Ba2BiVO6 (Cmc21)
functional: r2SCAN
cell volume per atom: 18.9 Å3/atom

Se (R-3m)
functional: PBE
cell volume per atom: 25.9 Å3/atom
lab value: Se (P21/c): volume 30.28 Å³/atom (diffraction)

FeH$_{2}$NaO$_{5}$Te (Ima2)
functional: r2SCAN+U
cell volume per atom: 12.3 Å3/atom

Co$_{8}$Ga$_{3}$Ta$_{5}$ (Pm$\bar{3}$m)
functional: r2SCAN
cell volume per atom: 13.4 Å3/atom